{"compound": "ZnTe (zinc telluride)", "space_group": "R3m, No. 160", "method": "PET-OMat-S (machine-learned potential)", "cell volume per atom [Å3/atom]": 30, "experiment": "ZnTe (F-43m): volume = 28.08 Å³/atom (diffraction)"}
{"compound": "beta-cristobalite SiO2", "space_group": "I-42d", "method": "PBEsol", "cell volume per atom [Å3/atom]": 15, "experiment": "SiO2 (P3221): volume = 12.56 Å³/atom (diffraction)"}
{"compound": "B2 ruthenium aluminide", "space_group": "Pm-3m, No. 221", "system": "ε_biax = -1% in the (001) plane", "method": "PBE", "cell volume per atom [Å3/atom]": 13, "experiment": "unstrained RuAl (Pm-3m): volume = 13.39 Å³/atom (diffraction)"}
{"compound": "defect chalcopyrite cadmium thiogallate", "space_group": "I-4, No. 82", "system": "pressurized to 1.5 GPa", "method": "PET-OMAD-S (machine-learned potential)", "cell volume per atom [Å3/atom]": 21, "experiment": "CdGa2S4 (I-4) at ambient pressure: volume = 22.37 Å³/atom (diffraction)"}
{"compound": "OsSe2", "space_group": "Pa-3", "method": "vdW-DF-cx", "cell volume per atom [Å3/atom]": 18, "experiment": "volume = 17.52 Å³/atom (diffraction)"}
{"compound": "ordered Sc0.5In0.5N", "space_group": "P-4m2, No. 115", "method": "LDA", "cell volume per atom [Å3/atom]": 15}
{"compound": "Al1 In2 N3", "space_group": "P-3m1, No. 164", "method": "PBEsol+D3", "cell volume per atom [Å3/atom]": 11}
{"compound": "alpha-zirconium", "space_group": "P63/mmc, No. 194", "method": "r2SCAN", "cell volume per atom [Å3/atom]": 24, "experiment": "volume = 23.28 Å³/atom (diffraction)"}
{"compound": "beta-cobalt aluminide", "system": "ε_biax = -1.6% in the (001) plane", "method": "PBEsol", "cell volume per atom [Å3/atom]": 11}
{"compound": "C4 Si3 Ti1", "space_group": "P-4m2, No. 115", "system": "ε_biax = +2% in the (001) plane", "method": "PBEsol", "cell volume per atom [Å3/atom]": 11}
{"compound": "MgGeO3 (magnesium metagermanate)", "space_group": "R-3c, No. 167", "method": "r2SCAN", "cell volume per atom [Å3/atom]": 11, "experiment": "MgGeO3 (C2/c): volume = 10.88 Å³/atom (293 K, diffraction)"}
{"compound": "antifluorite potassium sulfide", "system": "pressurized to 1.5 GPa", "method": "PBEsol", "cell volume per atom [Å3/atom]": 31, "experiment": "K2S (Fm-3m) at ambient pressure: volume = 33.65 Å³/atom (diffraction)"}